Computed values

[hybrid DFT (HSE06)] Ba1 Ge4 O9 [P321]: computed electronic band gap = 5.2 eV
[r²SCAN+rVV10] Al1 Te1 [C2/m], neutral Vac_{Al} center, under aluminum-rich conditions: formation energy E_f = 1.2 eV
[r²SCAN+rVV10] Ba1 Cd1 O14 Ta3 Tl3 [R3̄m]: mean atomic volume = 13 Å3/atom
[DFT (r2SCAN)] Mo1 O5 Po1 [P2₁/c]: shear modulus μ = 28 GPa, elastic modulus = 73 GPa
[r²SCAN+rVV10] Ga1 Mo1 S1 Te2 [R3m]: mean atomic volume = 24 Å3/atom
[r²SCAN+rVV10, against HSE06's band edges] As1 Bi1 O3 [P2₁/c], Ge_{As} center: energy of the defect's acceptor level (E_VBM = 0) = 1.29 eV, energy separation between the deepest defect level and the nearest band edge = 1.29 eV
[r²SCAN+rVV10] As1 S3 Sc3 [I4₁32]: shear modulus μ = 47 GPa, elastic modulus = 116 GPa
[hybrid DFT (HSE06)] ordered Cd₀.₅Zn₀.₅Se [P4̄m2]: computed direct band gap = 1.84 eV; vs measured: Cd0.5Zn0.5Se (alloy, F-43m): band gap = 2.1 eV (experimental value quoted from Adachi's 2009 compilation)